With PET-OMat (a learned potential that was trained on PBE), at its own relaxed structure and not DFT's, we obtain for CsCl-type RuGa a formation energy of -0.25 eV per atom. In the lab, it shows a formation enthalpy of -70.8 kJ/mol (powder, high-temperature direct synthesis calorimetry). With vdW-DF2, Reuss's bound, as under hydrostatic pressure, we obtain for PdCrO2 in R-3m an incompressibility of 144 GPa. Calculations on gamma′-Ni3Al in Pm-3m with rev-vdW-DF2 yield a magnetic moment per atom of 0.18 μB/atom. As measured, it has a saturation moment per atom of 0.0575 μB (L12). Calculations on MnSiO3 in P21/c with HSE06+D3 (remark: D3 may have made this false; near a switch in D3) yield a shear modulus (isotropic average) of 52.3 GPa, an E<sub>iso</sub> of 133 GPa, a ν (polycrystalline) of 0.274, a C11 of 220 GPa, a C12 of 98.2 GPa and a C13 of 87.8 GPa. With GGA-PBE, we obtain for orthorhombic LiBH<sub>4</sub> a lattice constant a of 7.507 Å, a unit-cell parameter b of 4.391 Å and a lattice constant c of 6.495 Å. With GGA-PBEsol, we obtain for VOCl in Pmmn a formation energy of -1.87 eV per atom. When VOCl (Pmmn) is measured, the formation enthalpy is -607 kJ/mol (298.15 K). With r²SCANh, we obtain for spinel MnFe<sub>2</sub>O<sub>4</sub> in Fd-3m a magnetic moment per atom of 0.71 μB/atom. As measured, it has a saturation moment per atom of 0.71 μB. Calculations on RbSn2Br5 in I4/mcm (on the r2SCAN+rVV10 structure) with DD-RSH-CAM with spin-orbit coupling yield a computed direct gap E<sub>g</sub>^dir of 3.85 eV. Measurements on RbSn2Br5 (I4/mcm) find an optical gap of 3.2 eV (powder, optical spectroscopy). With r²SCAN+rVV10, we obtain for A15 Nb<sub>3</sub>Al in Pm-3n a cell volume per atom of 17.3 A^3/atom. Calculations on Cu in Fm-3m with SCAN yield a shear modulus (isotropic average) of 59.2 GPa, an E<sub>iso</sub> of 158 GPa, a ν (polycrystalline) of 0.335, a C11 of 200 GPa, a C12 of 139 GPa and a C13 of 139 GPa. Measurements on it find a shear modulus of 48 GPa (bulk), a Young's modulus of 130 GPa (fcc, 298 K), a Poisson's ratio of 0.34 (isotropic), a C11 of 168 GPa (fcc, single crystal, 298 K) and a C12 of 121.4 GPa (fcc). With BEEF-vdW, we obtain for Tl in P63/mmc a longitudinal sound velocity of 1.71 km s⁻¹, a transverse sound velocity of 0.731 km s⁻¹ and a Debye characteristic temperature of 74.8 K. Measurements on it find a longitudinal speed of sound of 1630 m/s, or 1.63 km/s (293 K), a transverse speed of sound of 480 m/s and a Debye temperature of 90 K. Calculations on Nb<sub>2</sub>C in Pnma with MS2 yield a cell volume per atom of 13.9 A^3/atom. Calculations on rock-salt MnO in Fm-3m with GGA-PBEsol (remark: in its own antiferromagnetic order) yield a magnetic moment per atom of 0.00 μB/atom. With r²SCAN, corrected for spin-orbit coupling, we obtain for TlAgTe<sub>2</sub> in I-4m2 a formation energy of -0.02 eV per atom. Experimentally, it has a formation enthalpy of -62.1 kJ/mol (298 K, EMF). Calculations on EuPd<sub>2</sub>Si<sub>2</sub> in I4/mmm with r²SCAN0 yield a local spin moment on Eu of 6.93 Bohr magnetons. With AM05, we obtain for RbPSe<sub>6</sub> in Pca2<sub>1</sub> a cell volume per atom of 30.9 A^3/atom. Measurements on it find a volume of 28.92 Å³/atom (293 K, diffraction). Calculations on hexagonal La<sub>2</sub>O<sub>2</sub>S in P-3m1 (r²SCAN-relaxed geometry) with DD-r²SCANH with spin-orbit coupling yield a computed energy band gap of 4.67 eV. Calculations on BaIrO<sub>3</sub> in Pm-3m with BLYP yield a lattice constant a of 4.123 Å. When BaIrO3 (Pm-3m) is measured, a = 4.101 Å (diffraction). With B3LYP, we obtain for Rb3Sb2Br9 in P-3m1 (on the r2SCAN+rVV10 structure) a computed direct gap E<sub>g</sub>^dir of 2.80 eV. When Rb3Sb2Br9 (P-3m1) is measured, the optical gap is 2.48 eV (at an unstated temperature). With vdW-DF2, we obtain for BaSn<sub>5</sub> in P6/mmm a formation energy of -0.20 eV per atom. With revPBE+D3, we obtain for magnetite (Fe3O4) in Fd-3m (remark: D3 may have made this false) a C33 of 233 GPa, a C44 of 57.5 GPa and a C66 of 57.5 GPa. As measured, Fe3O4 (Fd-3m) has a C44 of 97.1 GPa (magnetite, single crystal, 298 K). Calculations on TbPO<sub>4</sub> in I4<sub>1</sub>/amd with BEEF-vdW, Reuss's bound, as under hydrostatic pressure yield an incompressibility of 125 GPa. Calculations on delta-MoN in P63mc with GGA-PBEsol yield a cell volume per atom of 9.8 A^3/atom. Measurements on it find a volume of 10.01 Å³/atom (diffraction). With r²SCAN+D4, we obtain for PdH in Fm-3m a lattice constant a of 4.069 Å. Experiment gives it a = 4.09 Å (powder, 77 K). Calculations on CsSbS<sub>2</sub> in P2<sub>1</sub>/c (at the r2SCAN+rVV10 geometry) with B3LYP yield a computed energy band gap of 3.03 eV. With GGA-PBE, we obtain for cubic Laves phase LuAl2 in Fd-3m a cell volume per atom of 19.4 A^3/atom. With PBE0, we obtain for filled skutterudite PrFe<sub>4</sub>P<sub>12</sub> (remark: 4f moments left out) a magnetic moment per atom of 0.03 μB/atom. With LDA, we obtain for pyrochlore Sn<sub>2</sub>Ta<sub>2</sub>O<sub>7</sub> a cell volume per atom of 13.2 A^3/atom. In the lab, Sn2Ta2O7 (Fd-3m) shows a volume of 13.08 Å³/atom (diffraction). With rev-vdW-DF2, we obtain for Al2SiO4(OH)2 in Pnma a cell volume per atom of 8.2 A^3/atom. Calculations on K<sub>2</sub>SiO<sub>3</sub> in P2<sub>1</sub>/c with PBE0 (remark: it relaxed far from the starting structure) yield a computed direct gap E<sub>g</sub>^dir of 6.17 eV. Calculations on hexagonal perovskite Ba<sub>5</sub>Nb<sub>4</sub>O<sub>15</sub> (r²SCAN-relaxed geometry) with DD-RSH-CAM with spin-orbit coupling yield a computed energy band gap of 5.14 eV. Experimentally, it has a band gap of 3.59 eV (powder, UV-vis diffuse reflectance). Calculations on B2 CoAl in Pm-3m with HSE yield a formation energy of -0.50 eV per atom. Experimentally, it has a formation enthalpy of -110 kJ/mol (thermochemical measurement).